Simulation summary

Q: What does PET-OMat-S (machine-learned potential) give for CeRuSn(010) [C2/m] (4.8-Å-thick slab)?
A: The specific surface energy is 0.80 J/m2.

Q: What does DFT-LDA give for a neutral vacant O site (Vac_O) (next to 1 Cd, 1 Mg and 4 Zn) in MgCdZn2O4 [Cmmm] (supercell of 32 atoms)?
A: The calculated width of the largest electronic gap close to E_F is 0.995 eV and the calculated gap between the highest occupied and lowest unoccupied levels is 0.995 eV.

Q: What does hybrid DFT (HSE06) give for CsYbS2(11-20) [R-3m] (5.9-Å-thick slab) (remark: 4f levels left out)?
A: The ionization potential (IP) is 4.37 eV.

Task: estimate the DFT (PBEsol) result for Co4PdAl5(101) [P4/mmm] (11.0-Å-thick slab).
Answer: specific surface energy 2.79 J/m2

Task: estimate the DFT (r2SCAN) result for Cr substituting for vanadium (Cr_V) in Zr2TiVN4 [R3m] (site fraction 1/4) (remark: doubtful: the cells may be in different spin or electronic states, so their differences needn't come from the stated change).
Answer: substitution energy 0.00 eV

Task: estimate the HISS result for cristobalite-type germania(101) [P41212] (8.2-Å-thick slab).
Answer: ionization potential (IP) 10.55 eV

Q: What does DFT (PBEsol) give for SrHf7C8 [P4/mmm] (long dopant–dopant distance) (remark: doubtful)?
A: The pair interaction energy (negative = attractive) is 0.323 eV.

Q: What does PET-OMat-S (machine-learned potential) give for calcium silicon nitride [I-42d]?
A: The softest optical mode frequency at q = 0 (negative if unstable) is 145.9 cm⁻¹.

Q: What does PET-OMat-S+D3(BJ) (machine-learned potential) give for Ti substituting for Cr (Ti_Cr) in Rb2NaCrCl6 [Fm-3m] (site fraction 1/4)?
A: The substitution energy is -2.05 eV.

Q: What does hybrid DFT (HSE06) give for In4AsSb3(010) [C2/m] (4.2-Å-thick slab) (remark: doubtful: it includes the strain energy of another functional's geometry)?
A: The specific surface energy is 0.33 J/m2.

Task: estimate the PET-OMAD-S (machine-learned potential) result for In2TaNbN4 [P-6m2].
Answer: bulk modulus B 254 GPa

Task: estimate the hybrid DFT (HSE06) result for Rh2Pt(0001) [P-3m1] (19.9-Å-thick slab).
Answer: N(E) within ~0.2 eV of E_F 1.050 states/eV per atom

Q: What does DFT (PBEsol) give for Nb substituting for Rh (Nb_Rh) in CsCl-type RhIn (site fraction 1/16)?
A: The N(E) within ~0.4 eV of E_F is 0.511 states/eV per atom.

Q: What does MS-B86bl give for Ba substituting for Zr (Ba_Zr) in polar orthorhombic zirconium dioxide (site fraction 1/16)?
A: The calculated width of the largest electronic gap close to E_F is 3.996 eV and the calculated gap between the highest occupied and lowest unoccupied levels is 3.996 eV.
Experimentally, undoped ZrO2 (P21/c) has a band gap of 5.5 eV.

Task: estimate the HSEsol result for Pd5Te(010) [C2/m] (11.9-Å-thick slab).
Answer: calculated band-gap energy 0.00 eV
Experiment gives bulk Pd5Te (phase not stated) a band gap of 0 eV (a metal, no gap).

Q: What does hybrid DFT (HSE06) give for Y substituting for Ti (Y_Ti) in Ti3Ni4 [R-3] (site fraction 1/12)?
A: The N(E) within ~0.4 eV of E_F is 0.490 states/eV per atom.

Q: What does DFT (r2SCAN) give for γ-iron disilicide(110) (7.6-Å-thick slab)?
A: The mean nearest-neighbor separation is 2.310 Å, the distance between the top and bottom atomic planes of the slab is 6.002 Å and the shortest nearest-neighbor distance is 2.294 Å.

Q: What does hybrid DFT (HSE06) give for NaLaSe2(10-10) [R-3m] (12.5-Å-thick slab)?
A: The calculated min. direct gap is 2.616 eV.

Task: estimate the hybrid DFT (HSE06) result for a (11-20) film of YNi2Ga (about 12 Å thick (on the ordered crystal's own axes), with Al for the outermost Ga).
Answer: work function 4.09 eV

Task: estimate the v2-sregTM result for Ag2Al(101) [P4/nmm] (11.1-Å-thick slab).
Answer: N(E) within ~0.2 eV of E_F 0.356 states/eV per atom

Task: estimate the r2SCAN+rVV10 result for the (100) surface of SrMgSn [Pnma] (4.0 Å film).
Answer: work function 3.22 eV

Task: estimate the DFT (r2SCAN) result for HfTiN(001) [C2/m] (9.7-Å-thick slab) (remark: doubtful: the average over energy may be far from the value at the Fermi level itself, and can even change the other way).
Answer: N(E) within ~0.2 eV of E_F 0.827 states/eV per atom

Task: estimate the DFT (r2SCAN) result for Ni5Cu6 [C2/m] (remark: doubtful: it includes the strain energy of another functional's geometry).
Answer: E_f 0.05 eV/atom

Q: What does PBEsol+DMFT give for ZrMnIn3 [P2/m] (remark: not the ground state)?
A: The maximum dynamically screened moment of a d shell in the paramagnetic state is 3.698 μ_B and the instantaneous d-shell moment (maximum over sites) is 3.809 μ_B.

Q: What does optPBE-vdW give for a (11-20) film of La2Rh (about 8 Å thick)?
A: The work function is 3.17 eV.

Task: estimate the DFT (PBEsol) result for RbK2TeH [P4/mmm].
Answer: modulus of rigidity (Hill average) 11.80 GPa, E_Hill 28.43 GPa, elastic constant C11 34.09 GPa and elastic constant C12 9.65 GPa

Task: estimate the rev-vdW-DF2 result for a sheet of Zr2SSe2Te [Cm] (1 layer) (remark: doubtful).
Answer: work function 5.18 eV

Q: What does MS-PBEl give for Hf2WSi2(100) [P4/mbm] (9.9-Å-thick slab)?
A: The N(E) within ~0.2 eV of E_F is 0.686 states/eV per atom.

Task: estimate the DFT (r2SCAN) result for NbMo5(010) [C2/m] (6.7-Å-thick slab) (remark: doubtful).
Answer: N(E) within ~0.2 eV of E_F 0.897 states/eV per atom

Q: What does DFT-LDA give for a neutral N interstitial in Mg4Ga2N [I41/amd] (28-atom cell, from the pure elements) (remark: doubtful: it includes the strain energy of another functional's geometry)?
A: The formation energy is -0.80 eV.

Task: estimate the DFT (PBEsol) result for a neutral vacant Ba site (Vac_Ba) in Ba2ScPbO6 [Fm-3m] (30-atom cell, μ_i = μ_i(pure element)).
Answer: formation energy 9.46 eV

Q: What does HISS give for a neutral Se vacancy (site 2 of 3) in TiSn3S5Se3 [P1] (24-atom cell)?
A: The N(E) within ~0.4 eV of E_F is 0.087 states/eV per atom.